DFT results

PBE+D3(BJ) run on 2H-SnS2 [P-3m1] finished: volume = 22.5 Å³ per atom
CHGNet 0.3.0 (machine-learned potential) run on TiV2NbO8 [Cmmm, orthorhombic] finished: volume = 11.0 Å³ per atom
DFT (PBEsol) run on Ca4GeN4 [P21/c, monoclinic] finished: calculated band gap = 1.47 eV
DFT (LDA) run on Cd2Ga2O5 [P-3m1] finished: calculated band gap = 0.79 eV
DFT (LDA) run on Ga3Al3NP5 [Pmm2, orthorhombic] finished: volume = 18.4 Å³ per atom
DFT (LDA) run on stannous sulfide, free-standing 2D crystal, biaxial strain ε∥ = -1.5% (remark: without LO-TO splitting) finished: highest zone-center phonon frequency = 299 cm⁻¹
DFT (r2SCAN) run on Ba10InAl10Sn [Pmm2, orthorhombic] finished: volume = 32.9 Å³ per atom
DFT (r2SCAN) run on Pb [Im-3m] (remark: doubtful: the cell is unstable against strain in DFT) finished: elastic constant C11 = 28.36 GPa, elastic constant C12 = 52.15 GPa, elastic constant C44 = 16.72 GPa
PET-MAD-S 1.6 (machine-learned potential) run on BAlAsSb [Pmm2, orthorhombic] finished: volume = 20.6 Å³ per atom
DFT (PBEsol) run on Y6InAlN8 [C2/m, monoclinic] finished: formation energy = -1.45 eV per atom
DFT (PBEsol) run on NbV3O8 [Pmmm, orthorhombic], +3% shear, axes [100] and [010] finished: mean distance to the nearest neighbour = 1.928 Å, shortest distance from O to its first shell of neighbours = 1.914 Å, longest distance from O to its first shell of neighbours = 1.979 Å
DFT (PBEsol) run on hexagonal zinc monoselenide, at 2 gigapascals finished: calculated band gap = 1.41 eV [lab value: ZnSe (P63mc): band gap 2.87 eV (at 15 K, by transmission spectroscopy, on a single crystal)]
Tersoff (force field) run on β-beryllium monoxide finished: volume = 7.9 Å³ per atom [lab value: volume 6.97 Å³/atom (diffraction)]
DFT (PBEsol) run on CoAu2Cu [C2/m, monoclinic] finished: shortest distance from Cu to its first shell of neighbours = 2.655 Å, longest distance from Cu to its first shell of neighbours = 2.806 Å
PET-MAD-S 1.6 (machine-learned potential) run on Na2SrSiS4 [I-42m] (remark: without LO-TO splitting) finished: highest zone-center phonon frequency = 499 cm⁻¹
DFT (PBEsol) run on VNi3Te8, sheet (remark: not the ground state) finished: net magnetic moment = 0.07 μB per atom
GLLB-SC run on CdHg5S6 [P1, triclinic] finished: mean electron effective mass = 0.46 electron masses
DFT (PBEsol) run on LiNbO3-type zinc tin trioxide, uniaxial ε_[11-20] = +2%, ε⊥ = 0 finished: mean electron effective mass = 0.18 electron masses
GW (G₀W₀@PBE) run on wurtzite gallium mononitride [P63mc, hexagonal], at 12 gigapascals finished: calculated band gap = 3.39 eV [lab value: GaN (2H, P63mc) at ambient pressure: band gap 3.4 eV]
DFT (LDA) run on L10 CoPt [P4/mmm, tetragonal], NM calculation finished: density of states within about 0.4 eV of the Fermi level = 2.094 states/eV per atom
DFT (r2SCAN) run on In6PAs4Sb [Pm, monoclinic], (001) in-plane biaxial strain of -2% finished: energy relative to the unstrained cell = 8.974 meV/atom, mean in-plane stress, positive in tension = -2.517 GPa
DFT (r2SCAN) run on cubic titanium(IV) oxide [Fm-3m, cubic] finished: mean electron effective mass = 0.82 electron masses [lab value: TiO2 (anatase, I41/amd): electron mass 1 m_e (single crystal)]
DFT (LDA) run on MgSn5O6 [P4mm, tetragonal] finished: hole mass (harmonic mean over directions) = 1.137 m_e
MACE-MPA-0 (machine-learned potential) run on InGa3N3As [Amm2] finished: lowest optical phonon at the zone centre (negative if imaginary) = 74.64 cm⁻¹
DFT (r2SCAN) run on BaAs2V2O8 [R-3] finished: net magnetic moment = 0.00 μB per atom
DFT (r2SCAN) run on YSc2In3N6 [I4mm, tetragonal] finished: volume = 12.6 Å³ per atom
PET-OMAD-S (machine-learned potential) run on InAu2Sb3 [P3m1] finished: elastic constant C44 = 2.40 GPa
mBJ run on RbHClF [Ima2], on the lattice of CsHClF finished: calculated smallest direct gap = 8.752 eV
DFT (LDA) run on MgCd2ZnS4 [P3m1, trigonal], ε_[11-20] = +0.8%, uniaxial finished: hole mass (harmonic mean over directions) = 0.448 m_e
SevenNet-l3i5 (machine-learned potential) run on Bi2AlN3 [P-3m1, trigonal], at 3 gigapascals finished: volume = 13.5 Å³ per atom
DFT (PBE) run on aluminum orthophosphate [I-4, tetragonal] finished: mean electronic relative permittivity = 2.148, long-wavelength refractive index (mean over directions) = 1.466, birefringence (extraordinary less ordinary index) = 0.000 [lab value: AlPO4 (P3221): electronic permittivity 2.35 (along c, optical value quoted from Weber's handbook); AlPO4 (berlinite, P3121): refractive index 1.524 (at 589 nm)]
DFT (PBEsol) run on rock-salt titanium(III) nitride, +3% biaxial (110) strain at constant perpendicular cell length finished: lowest optical phonon at the zone centre (negative if imaginary) = 442.1 cm⁻¹